Simulation summary

Compound; Space group; System; lab value; Functional; Remark; Result
trigonal Ge2Sn; #164; -; -; PBEsol; -; formation energy from the elements 0.04 eV per atom
Ca4F6BrCl; Pm; -; -; r²SCAN; -; mean electronic dielectric constant ε∞ 2.469
WMoSe2Te2; -; two-dimensional (2D) nanosheet; -; revPBE; -; average electron effective mass 0.47 m_0
monoclinic GaAl5N6; #8; nitrogen-site oxygen (site 4 of 6), O doping level: 5.56%; -; PBE; -; "lattice parameter a 11.55 Å; cell parameter along the b axis 3.154 Å; length of lattice vector c 7.469 Å; average nearest-neighbor distance at the 4-coordinate dopant site 1.981 Å; per-atom volume change ΔV/V0 1.306 %"
gamma-TaNO; -; (0 0 1) face, film thickness 12.8 Å; bulk TaNO (C2/m): optical gap = 2.15 eV (roughly, at an unstated temperature); PBE; -; computed energy gap 1.71 eV
hexagonal NiFe; #187; -; -; PET-OMat-S (machine-learned potential); -; formation energy from the elements 0.00 eV per atom
BaCa2F6; P-3m1; -; -; PBEsol; -; "c33 120.1 GPa; c44 39.11 GPa"
3C-SiC; F-43m; (110) surface, 12.3 Å film, hydrogen-capped; bulk SiC (3C, zincblende, F-43m): band gap = 2.4 eV (298 K); GLLB-SC; -; computed energy gap 3.16 eV
orthorhombic NbVN2; #25; -; -; r²SCAN; doubtful: the average over energy may be far from the value at the Fermi level itself, and can even change the other way; average DOS within approximately ±0.4 eV of the Fermi level 0.156 states/eV per atom
pseudobrookite-type MgTi2O5; -; (0 0 1) face, film thickness 4.9 Å; bulk MgTi2O5 (pseudobrookite, Cmcm): band gap = 3.4 eV; PBE; -; computed energy gap 2.78 eV
ordered In0.5Al0.5N; -; film, in (11-20) orientation,, thickness ≈ 8 Å, indices referred to the ordered cell, Ga substituted for the outermost In; -; HSE06; -; computed energy gap 2.47 eV
hexagonal Nb3CN2; #187; -; -; PBE; -; formation energy from the elements -0.86 eV per atom
rhombohedral BiSbSe3; #160; two-dimensional (2D) nanosheet, N = 2 layers; -; LDA; doubtful; CBM depth below vacuum 5.25 eV
MoNbS4; P-6m2; neutral Mo vacancy, under -1.2% of biaxial strain in the (0001) plane, 24-atom cell, from the pure elements; -; PBE+D3(BJ); -; formation energy 6.90 eV
orthorhombic Cu2Ag2In3Sn; #25; -; -; RPBE; -; average DOS within approximately ±0.4 eV of the Fermi level 0.338 states/eV per atom
TiSi2-type TiGe2; -; (1 0 0) face, film thickness 5.0 Å; -; rev-vdW-DF2; doubtful: it includes the strain energy of another functional's geometry; surface energy γ 1.65 J m⁻²
trigonal HfSSe; #156; two-dimensional (2D) nanosheet, 1-layer slab; -; revPBE; doubtful; ionization potential 5.85 eV
cubic HfRh3; #221; (1 1 1) face, film thickness 6.8 Å; -; optB86b-vdW; -; work function Φ 4.89 eV
orthorhombic HfTeO5; #62; -; -; LDA; -; average electron effective mass 0.56 m_0
Ga3TeSeS; -; sheet; -; HSE06; doubtful: the run may have ended in a false, metastable or unconverged electronic or spin state; ionization potential 6.18 eV
monoclinic ordered SnSe0.25S0.75; #6; two-dimensional (2D) nanosheet, 1-layer slab; -; HSE06@PBE; -; CBM depth below vacuum 3.07 eV
wurtzite ZnS; P63mc; (10-10) surface, 9.8 Å film; ZnS (phase not stated): ionisation energy = 7.6 eV; PBE+D3(BJ); -; ionization potential 5.94 eV
orthorhombic ordered Al0.5Ga0.5H3; #74; neutral missing hydrogen atom (next to 1 Al and 1 Ga), relative to the pure elements, supercell of 32 atoms; -; LDA; -; formation energy 0.97 eV
orthorhombic CsBrF4; #71; neutral missing fluorine atom (site 1 of 3), relative to the pure elements, supercell of 24 atoms; -; PBEsol; -; formation energy 2.55 eV
monoclinic SnSi3Ge2C2; #8; -; -; SCAN; doubtful: it includes the strain energy of another functional's geometry; formation energy from the elements 0.45 eV per atom
MgCdZnS3; P3m1; neutral Mg-on-Zn antisite, 24-atom cell, from the pure elements; -; LDA; doubtful: it includes the strain energy of another functional's geometry; formation energy -1.17 eV
TiMo; P21/m; (001) surface, 5.1 Å film; -; PBE; -; work function Φ 3.42 eV
cubic PbBi; #225; (0 0 1) face, film thickness 16.0 Å; -; PET-OMAD-S (machine-learned potential); -; surface energy γ 0.28 J m⁻²
monoclinic ordered Ta0.5Nb0.5C; #12; (0 1 0) face, film thickness 4.7 Å; -; PET-OMat-S (machine-learned potential); -; surface energy γ 2.97 J m⁻²
Mg2H2O3; P-3m1; neutral H vacancy, 28-atom cell; -; r2SCAN+D3(BJ); -; "average outward displacement of the defect's nearest neighbors 0.083 Å; maximum change in position of a host atom 0.297 Å"
rhombohedral V2CO; #166; -; -; LDA; -; "c13 188.9 GPa; c33 469.8 GPa; c44 123.7 GPa"
monoclinic Ta3CN2; #8; -; -; r²SCAN; -; formation energy from the elements -1.01 eV per atom